Calculated properties

[GGA-PBEsol] CdZnTe2 (R3m): mean atomic volume = 30.7 Å³ per atom
[MACE-MPA-0 (machine-learned potential)] LaAsAl₂O₆ (R32): min. optical phonon freq. at Γ (imag. as negative) = -231.3 cm^-1
[GGA-PBE] ordered Zr₀.₂Hf₀.₈N (I4/mmm): mean atomic volume = 11.8 Å³ per atom
[WC] Al₂GaInN₄ (P4̄2m): hole conductivity effective mass (directional harmonic mean) = 0.487 mₑ
[GGA-PBEsol] MnCdPI (Cm), (001) plane strained biaxially by -2% (remark: doubtful): a = 6.490 Å, unit cell dimension c = 7.952 Å, mean NN distance = 2.497 Å, minimum first-shell distance around P = 2.333 Å, maximum first-shell P–neighbour separation r_max = 2.655 Å, out-of-plane strain ε⊥ for the (001) orientation = 1.664 %
[GGA-PBEsol] PtFe₂Os (P4/mmm): DOS near EF (about ±0.4 eV) = 1.047 states/eV per atom, largest local spin magnetic moment μ_spin = 2.329 μB
[r²SCAN] W₂NbCN₂ (P3m1): formation energy per atom = -0.53 eV/atom
[revPBE] Al₆Ni₃Rh₂Ru (Pmm2): DOS near EF (about ±0.4 eV) = 0.419 states/eV per atom
[MACE-MPA-0 (machine-learned potential)] SnZn₂SiO₆ (R3), (0001) plane strained biaxially by -2.4%: mean atomic volume = 10.3 Å³ per atom
[HSE06] vacancy-ordered double perovskite cesium hafnium chloride: calculated band-gap energy = 5.21 eV [observed: optical gap 5.6 eV (powder, photoluminescence excitation maximum of the intrinsic 375 nm emission)]
[rigid-ion Morse (force field)] Al₃ScMg₂O₈ (R3̄m) (remark: without LO-TO splitting): highest-frequency Γ mode without LO–TO splitting = 903 cm^-1
[GGA-PBEsol] MnZnS2 (Cm), +2% biaxial strain in the (010) plane: net magnetization = 0.00 μB per atom
[r²SCAN] TiTa₂HfSi₄ (Pmm2): mean atomic volume = 16.1 Å³ per atom
[GGA-PBEsol] CoIrPt2CuAl5 (Pm): DOS near EF (about ±0.2 eV) = 0.333 states/eV per atom, spin polarization around the Fermi energy = -3.48 %, largest local spin magnetic moment μ_spin = 0.409 μB
[GGA-PBE] ordered Sn₀.₅Ge₀.₂₅Si₀.₂₅ (P4̄m2), under uniaxial strain of -1% in the [110] direction: calculated band-gap energy = 0.00 eV
[PBE0@PBE] AuNa₅O₂S (P4/mmm), (001) plane strained biaxially by -0.8%: calculated min. direct gap = 4.272 eV
[PBE+D3(BJ)] SnTiZr₂Te₈ (P2/m), under uniaxial strain of +3% in the [100] direction: a = 6.590 Å, b-axis lattice constant = 7.882 Å, unit cell dimension c = 6.762 Å, ρ = 6.477 g/cm3, mean NN distance = 2.822 Å, minimum first-shell distance around Te = 2.748 Å
[GGA-PBE] WMoTe4, sheet: calculated band-gap energy = 1.07 eV
[r²SCAN] NbCrN₂ (R3̄m), P = 10 GPa (remark: doubtful: it relaxed to a cell whose proportions differ from the given one's by over 8%): DOS near EF (about ±0.2 eV) = 0.488 states/eV per atom, ⟨vF⟩ = 4.337 10⁵ m/s, spin polarization around the Fermi energy = 38.15 %, largest local spin magnetic moment μ_spin = 2.659 μB
[r²SCAN] TaNbSb2 (Imm2): mean atomic volume = 21.2 Å³ per atom
[PET-OMat-S (machine-learned potential)] purple plague (AuAl₂) (Fm3̄m): bulk modulus = 79 GPa
[SevenNet-l3i5 (machine-learned potential)] NaCl-type tin monosulfide, +2% biaxial (001) strain at constant perpendicular cell length: total energy per atom referenced to zero strain = 8.684 meV per atom, mean biaxial stress (tension positive) = 2.641 GPa
[LDA] ordered Sc₀.₇₅In₀.₂₅N (Cmmm), under uniaxial strain of +2% in the [001] direction: calculated min. direct gap = 0.646 eV
[GGA-PBEsol] SnSi₂Ge₃ (Cc): average electron effective mass = 0.26 mₑ
[GGA-PBE] Co₃NiSi₈ (Cmmm) (remark: doubtful: it includes the strain energy of another functional's geometry): formation energy per atom = -0.45 eV/atom
[MACE-MPA-0 (machine-learned potential)] VInCs₄P₄ (I222) (remark: without LO-TO splitting): highest-frequency Γ mode without LO–TO splitting = 332 cm^-1
[PET-OMAD-S+D3(BJ) (machine-learned potential)] Cd3ZnSe4 (P21): mean atomic volume = 25.7 Å³ per atom
[LDA] MoGeSi (I4mm), (001) plane strained biaxially by +1.6%: mean atomic volume = 14.1 Å³ per atom
[MACE-MPA-0 (machine-learned potential)] NbRuSr₂O₆ (I4/m) (remark: without LO-TO splitting): highest-frequency Γ mode without LO–TO splitting = 683 cm^-1
[PW91] ZrRuPb₂O₆ (I4/m): DOS near EF (about ±0.2 eV) = 0.288 states/eV per atom, spin polarization around the Fermi energy = -92.98 %, largest local spin magnetic moment μ_spin = 1.360 μB
[MACE-MPA-0 (machine-learned potential)] boron nitride (BN), two-dimensional (2D) nanosheet, biaxial in-plane strain ε = +2.25%: total energy per atom referenced to zero strain = 21.56 meV per atom, average in-plane stress (tensile positive) = 5.370 N/m
[GGA-PBE] Si₂CGe (R3m): mean atomic volume = 16.3 Å³ per atom